First-principles data

GaB₄As₅ [I-4, No. 82], Hᵢ defect / the study of a defect in HSE06 (with r2SCAN+rVV10's lattice and size correction) / HSE06 donor ionization energy: 1.11 eV / defect acceptor ionization energy E_A − E_V calculated with HSE06: 0.86 eV / HSE06 energy separation between the deepest defect level and the nearest band edge: 0.86 eV / formation energy of interstitial H⁺ at the valence band maximum (HSE06, relative to H₂ gas): 1.87 eV
NaCl-type ThN(100) slab / r2SCAN / work function φ: 2.24 eV; vs experimental value: ThN (Fm-3m): work function 3.1 eV
FeCo2B3 [Pnma] / r2SCAN (remark: the magnetic order is undecided) / site magnetic moment (max.): 1.56 μB / magnetization: 0.31 T / magnitude of the spin polarization at the Fermi level: 47 % / lowest energy among non-FM spin configurations, referenced to FM: 2 meV per magnetic atom
LaB₃O₆ [R-3c, No. 167] / r2SCAN+rVV10 / average volume per atom: 11.4 Å^3/atom; vs experimental value: LaB3O6 (C2/c): volume 10.53 Å³/atom (diffraction)
Ni₆Ge₃Sb(010) slab [Pmc2₁, No. 26] / RPBE / H adsorption energy (RPBE): -0.32 eV / S adsorption energy (RPBE): -0.87 eV / hydrogen adsorption energy minus sulfur adsorption energy calculated with the RPBE functional: 0.55 eV
K₂Na₄RaBa₂O₆ [P-3m1, No. 164] / r2SCAN+rVV10 / calculated direct band gap: 3.09 eV
scandium hafnium titanium nitride (ScHf₄Ti₄N₁₁) [P-1, No. 2], Heᵢ defect / r2SCAN / E_b of one added He atom: -0.83 eV / relaxation volume of one He interstitial: 5.9 Å³ / M_tot(host cell + one He atom) − M_tot(host cell): 0.00 μB
Zr6Pd16Zn7 [Fm-3m], (110) surface / r2SCAN / γ_surf: 1.50 J/m²